Calculated properties

## rhombohedral V9ZrHf2 (#166)
DFT (r2SCAN) results
V–V nearest-neighbor distance: 2.45 Å
nearest-neighbour Hf–V distance: 2.94 Å
nearest-neighbour Zr–V distance: 3.08 Å

## tetragonal Ni3MnY2Ge4 (#115)
DFT (r2SCAN) results
compression modulus: 119 GPa

## LaPt5Ge2 (Immm)
DFT (r2SCAN) results
C_abs/V of a small sphere in water (400–700 nm): 16 μm²/μm³
C_abs/V of a small sphere in water (700–1350 nm): 5.3 μm²/μm³

## tetragonal GaScLa (#129)
DFT (r2SCAN) results
magnetization M: 0.33 μB/atom

## tetragonal ordered Hf1.5Zr0.5Cu (#99)
DFT (r2SCAN) results
C_abs/V of a small sphere in water (400–700 nm): 12 μm²/μm³
C_abs/V of a small sphere in water (700–1350 nm): 5.0 μm²/μm³

## orthorhombic KRb2GeBr5 (#36)
r²SCAN+rVV10 results
ΔHf: -1.51 eV/atom

## WP2 (Cmc21)
hybrid DFT (HSE06) results
calculated Eg^SOC: 0.00 eV
experiment: band gap = 0 eV (a metal, no gap)

## orthorhombic ZnNi5 (#65)
DFT (r2SCAN) results
local magnetic moment on Zn: -0.04 Bohr magnetons